Computed values

ordered In0.2Ga0.8P0.8As0.2 (space group R3m), (11-20)-oriented surface, 7.9 Å film; DFT-HSE06; electron affinity 3.81 eV
GaAuBrI3 (space group P1), nanosheet, 2 layers; rev-vdW-DF2 (remark: doubtful); electron affinity 4.68 eV
CuBO2 (space group I-42d), (110) surface, 12.2 Å film; DFT-r2SCAN; electron affinity 3.45 eV
zinc metatitanate (space group Cmc21), (010)-oriented surface, 13.7 Å film; DFT-PBEsol; electron affinity 3.92 eV
LiCl2 (space group P-1), (100)-oriented surface, 7.0 Å film; SG4; electron affinity 4.15 eV
ZnTlCl3 (space group C2/m), (001)-oriented surface, 14.6 Å film; vdW-DF3-opt1 (remark: doubtful: the cell may not be fully relaxed); electron affinity 3.18 eV
InBNP (space group Cm), (010)-oriented surface, 7.5 Å film; DFT-r2SCAN; electron affinity 3.97 eV
arsenopyrite-type RhP2 (space group P21/c), (100) surface, 10.6 Å film; HISS; electron affinity 5.38 eV
palladium sulfide (space group P42/mmc), (101)-oriented surface, 15.1 Å film; r2SCAN+rVV10; electron affinity 5.54 eV
Cu2CaO3 (space group Pmmn), (100)-oriented surface, 4.1 Å film; DFT-r2SCAN; electron affinity 4.44 eV
ordered Mg0.4Cd0.6Te (space group Imm2), (100)-oriented surface, 4.6 Å film; DFT-HSE06; electron affinity 3.02 eV
LaS2 (space group Pnma), (100) surface, 12.1 Å film; DFT-PBEsol; electron affinity 3.85 eV
rubidium hafnium chloride, thin film exposing the (10-11) face, about 12 Å thick ({111} on the underlying cubic axes), with Tl for the outermost Rb; HSE12; electron affinity 2.86 eV
Cs2CuBrCl6 (space group I4/mmm), (100) surface, 3.7 Å film; SG4; electron affinity 5.80 eV
TiMn2Se4 (space group Cm), (010)-oriented surface, 5.2 Å film; DFT-HSE06; electron affinity 5.17 eV
Cu2BeBr4 (space group I-42m), (100)-oriented surface, 8.4 Å film; DFT-PBEsol; electron affinity 3.27 eV
NiV2O6 (space group Amm2), (010) surface, 10.7 Å film; DFT-HSE06; electron affinity 5.89 eV
CdGa2HfO6 (space group P-3m1), (10-10) surface, 8.9 Å film; DFT (LDA); electron affinity 4.63 eV
PtTe2, sheet; DFT-PBEsol; electron affinity 4.03 eV
calcium nitride (space group P-3m1), (10-11)-oriented surface, 14.8 Å film; WC; electron affinity 1.48 eV
LiKO (space group Cmce), (001)-oriented surface, 6.4 Å film; r2SCAN+D3(BJ)-ATM; electron affinity 1.58 eV
SnCdCl6 (space group R-3), (11-20)-oriented surface, 9.4 Å film; DFT-HSE06; electron affinity 6.00 eV
zinc diarsenide (space group P43212), (001)-oriented surface, 4.8 Å film; HSEsol; electron affinity 3.35 eV
ordered Cs0.5Rb0.5LaO2 (space group P-6m2), (11-20)-oriented surface, 9.3 Å film; DFT-HSE06; electron affinity 0.69 eV
gallium selenide (space group C2/m), nanosheet, 2 layers; PBEsol+D3(BJ); electron affinity 3.83 eV; vs observed: GaSe (phase not stated): electron affinity 3.35 eV
rhenium ditelluride, neutral Te vacancy (V_Te) (site 2 of 4) in a sheet, 36-atom cell; DFT-r2SCAN (remark: doubtful); electron affinity 4.08 eV
MgTe, (010) film, about 14 Å thick, with S for the outermost Te; HSE12; electron affinity 3.10 eV
SnZrTe4 (space group Cmc21), nanosheet, 1 layer; r2SCAN+D3(BJ); electron affinity 3.96 eV
ordered CdSe0.8Te0.2 (space group I-4), (100)-oriented surface, 19.5 Å film; GAM; electron affinity 4.77 eV
strontium telluride (space group P63/mmc), (10-10)-oriented surface, 4.0 Å film; DFT-r2SCAN; electron affinity 2.53 eV; vs observed: SrTe (Fm-3m): electron affinity 2.4 eV (temperature dependence of conductivity and thermionic emission)
CeTeCl, thin film exposing the (001) face, about 8 Å thick, with O for the outermost Te; DFT-HSE06 (remark: doubtful); electron affinity 2.50 eV
Ra2GeO4 (space group I4/mmm), (001)-oriented surface, 13.3 Å film; HISS; electron affinity 0.60 eV